Simulation summary

HgIn2As2Br2 (C2) (+3.38% shear strain between [001] and [010]) was studied in HSE06@PBE, where its computed smallest valence-to-conduction band gap at the same k-point equals 1.967 eV. Within GGA-PBE, the potassium lanthanum zirconium oxide KLaZr2O6 (I-42m, No. 121) ((100)-plane biaxial strain: +3%) is found to have a conduction-band effective mass of 1.37 m_e. the rubidium silver oxide RbAgO (I4/mmm, No. 139) was studied in GGA-PBE, where its computed VBM–CBM gap equals 1.34 eV. SnGeSi (Cm, No. 8) was studied in GGA-PBE, where its E_f equals 0.08 eV per atom. Within GGA-PBEsol, diamond (C) (uniaxially strained by +4.5% along [001]) is found to have an energy difference ΔE with respect to the unstrained lattice of 35.45 meV per atom and a uniaxial stress σ (positive in tension) of 45.05 GPa. Li2GeWO6 (P4/m, No. 83) was studied in GGA-PBEsol (remark: doubtful), where its orientationally averaged effective hole mass (harmonic average) equals 1.956 m_e. 2H-WS2 (P63/mmc, No. 194) was studied in rVV10, where its orientationally averaged effective hole mass (harmonic average) equals 0.677 m_e. Experimentally, WS2 (single layer, P63/mmc) has a hole mass of 0.4 m_e (monolayer, film, 110 K, ARPES). the barium lanthanum tantalum oxide Ba2LaTaO6 (P4/mmm, No. 123) was studied in GGA-PBEsol, where its crystallographic density Dx equals 7.009 g/cm3, its mean NN distance equals 2.263 angstrom, its unit cell dimension a equals 4.330 angstrom, its lattice parameter c equals 8.724 angstrom and its ⟨d⟩ from the La site to its 6 NNs equals 2.261 angstrom. the lithium vanadium niobium oxide Li2VNbO6 (Amm2, No. 38) was studied in SevenNet-0 (machine-learned potential), where its minimum optical phonon frequency ω_min at the Γ point (imaginary modes negative) equals 68.21 cm-1. GeSi5C6 (P3m1, No. 156) was studied in HSE, where its computed smallest valence-to-conduction band gap at the same k-point equals 4.146 eV. AlTaO4 (P2/c) was studied in PET-MAD-S 1.6 (machine-learned potential), where its V/N equals 10.1 Å³ per atom. Measurements on AlTaO4 (C2/m) find a volume of 11.73 Å³/atom (diffraction). Bi5AsSe4Te5 (P3m1, No. 156) was studied in r2SCAN+D3(BJ) (remark: doubtful: the gap is so narrow that the bands may be inverted), where its orientationally averaged effective hole mass (harmonic average) equals 0.266 m_e. Co2AgCu2 (C2/m) (+1% uniaxial strain along [001]) was studied in GGA-PBEsol, where its electronic density of states near the Fermi level (within about 0.2 eV) equals 0.942 states/eV per atom, its spin polarisation in the vicinity of the Fermi level equals -66.39 %, its largest single-site spin moment (m_max) equals 1.627 μB, its energy difference ΔE with respect to the unstrained lattice equals 0.144 meV per atom and its uniaxial stress σ (positive in tension) equals 0.598 GPa. the vanadium iron antimonide VFeSb (F-43m, No. 216) (using the NbFeSb cell parameters) was studied in PBE+U (remark: doubtful), where its bulk modulus K equals 115 GPa. Within LDA, a sheet of Ge2PBr (isotropic in-plane strain of -2%) is found to have a computed smallest valence-to-conduction band gap at the same k-point of 1.232 eV. Ba2LaSbO6 (R-3, No. 148) (under +0.75% shear between [1-100] and [11-20]) was studied in GGA-PBEsol (remark: doubtful), where its orientationally averaged effective hole mass (harmonic average) equals 6.957 m_e.